Task: estimate the r²SCAN+U result for orthorhombic La4310 (Cmce, #64).
Answer: volume 12.3 Å³/atom
In experiments on La4Ni3O10 (Cmce), the volume is 12.16 Å³/atom (diffraction).

Task: estimate the OFR2 result for SnF4 (I4/mmm).
Answer: volume 13.1 Å³/atom
When it is measured, the volume is 13.01 Å³/atom (diffraction).

Q: What does PBE+D3 give for KFeO2 (Pbca)?
A: The volume is 15.4 Å³/atom.
As measured, it has a volume of 15.55 Å³/atom (diffraction).

Q: What does r²SCAN+rVV10 give for calomel (mercurous chloride)?
A: The volume is 26.8 Å³/atom.
In the lab, it shows a volume of 27.35 Å³/atom (diffraction).